| Compound | Space group | Case | measured | Theory | Remark | Theoretical band-gap energy [eV] |
|---|---|---|---|---|---|---|
| KCsTeCl6 | #216 | - | - | hybrid DFT (HSE06) | - | 3.5 |
| GaInN2 | #156 | +3% biaxial strain in the (0001) plane | In0.5Ga0.5N (alloy, wurtzite, P63mc): band gap 1.75 eV (film, 295 K, optical absorption) | HSE06@PBE | - | 1.2 |
| Al2GaAs2P | #8 | +3.6% uniaxial strain along [100], other dimensions held | - | HSE06@PBE | - | 1.9 |
| CsKH6SnO6 | #146 | +1% biaxial strain in the (0001) plane | - | HSE06@PBE | - | 5.4 |
| SnO | #31 | - | SnO (P4/nmm): band gap 0.7 eV (indirect, approximate) | LDA (VWN) | - | 1.3 |
| Ni3CoSi4 | #6 | -1.5% biaxial strain in the (010) plane | - | DFT-PBEsol | - | 0.0 |
| HfSnSe4 | #65 | - | - | hybrid DFT (HSE06) | - | 0.0 |
| TiNiAl | Amm2 | +3% uniaxial strain along [010] | - | DFT (LDA) | - | 0.0 |
| AlGa2Sb3 | #6 | - | - | DFT (LDA) | - | 0.2 |
| AlInO3 | #155 | on the lattice of InGaO3 | - | DFT (r2SCAN) | - | 2.8 |
| YRbOTe | #25 | -2.25% biaxial strain in the (001) plane, other dimensions held | - | DFT-PBEsol | doubtful: the gap is so narrow that the bands may be crossed or inverted | 0.1 |
| Ta2Ru2PtCo3 | C2/m | - | - | WC | - | 0.0 |